Simulation summary

At the GW (G0W0 from PBE) level, Sn₂Ge₂SeTe₃ [Pm] (+1% biaxial strain in the (001) plane) shows a calculated band gap of 0.73 eV.
According to GW (G0W0 from PBE), B20 OsSi (+1% biaxial strain in the (111) plane) has a calculated band gap of 0.82 eV. Experiment gives unstrained OsSi (cubic, P213) a band gap of 0.34 eV.
According to mBJ, Li₂TaNbO₆ [R3] (+2.4% uniaxial strain along [0001]) has a calculated band gap of 4.34 eV.
At the DFT (PBEsol) level, Ba₃HfTi₂O₉ [Amm2] shows a calculated band gap of 2.55 eV.
According to DFT (PBEsol), ScAlIn₂N₄ [P2/m] (+2% biaxial strain in the (001) plane) has a calculated band gap of 0.74 eV.
According to HSE06@PBE, Ge5SiN8 [I-4] has a calculated band gap of 3.56 eV.
According to rev-vdW-DF2, PbZnSSe [R3m] has a calculated band gap of 0.83 eV.
According to HSE06@PBE, ordered Ge₀.₂₅Si₀.₇₅O₂ [P321] (P321 order with 50% unlike pairs) has a calculated band gap of 6.63 eV.
According to r2SCAN meta-GGA, Ir₃Pb [Pm3̄m] has a calculated band gap of 0.00 eV.
According to PBE0@PBE, ordered W₀.₅Mo₀.₅Te₂ [P6̄m2] (-0.8% uniaxial strain along [1-100]) has a calculated band gap of 1.78 eV.
At the TPSS level, CrFeAl₂Ge₂ [P4̄m2] (+1% biaxial strain in the (100) plane) shows a calculated band gap of 0.00 eV.
At the HSE06 hybrid DFT level, FeSbO4 [Cmmm] (-1.2% uniaxial strain along [010]) shows a calculated band gap of 3.20 eV.
According to DFT (PBE), NiAs-type IrSn [P63/mmc] (+3% uniaxial strain along [1-100]) has a calculated band gap of 0.00 eV.
At the r2SCANh level, BaCaTi₂O₆ [I4̄2m] shows a calculated band gap of 3.23 eV.
According to DFT (PBE), Hg₃ZnSSe₃ [R3m] has a calculated band gap of 0.00 eV.
At the HSE06 hybrid DFT level, HfO₂ [P4₂/nmc] shows a calculated band gap of 6.33 eV. Measurements on HfO2 (phase not stated) find a band gap of 5.8 eV (approximate value).
At the HSE06 hybrid DFT level, Ga₅AlN₆ [Cm] shows a calculated band gap of 3.60 eV.
According to r2SCAN+rVV10, WPH [P6̄m2] (on the lattice of WPF) has a calculated band gap of 0.00 eV.
At the DFT (PBEsol) level, YSc₂In₂N₅ [R3̄m] shows a calculated band gap of 1.28 eV.
According to HSE06@PBE, BaS₂ [C2/c] (+3% biaxial strain in the (001) plane, other dimensions held) has a calculated band gap of 2.72 eV. When BaS2 (C2/c) is measured, the band gap is 2.72 eV (nanostructure, diffuse reflectance).
According to vdW-DF-C09, Ba₃Al₂In₂ [Immm] has a calculated band gap of 0.00 eV.
According to HSE06@PBE, InGaAl₂O₆ [Cm] (remark: doubtful: the step to a band edge, which was taken from another method's bands, may not hold here) has a calculated band gap of 3.81 eV.
At the HSE06 hybrid DFT level, a sheet of SnTaVS₆ shows a calculated band gap of 0.00 eV.
According to HSE06@PBE, body-centered tetragonal ZnO has a calculated band gap of 2.48 eV. As measured, ZnO (wurtzite, P63mc) has a band gap of 3.37 eV.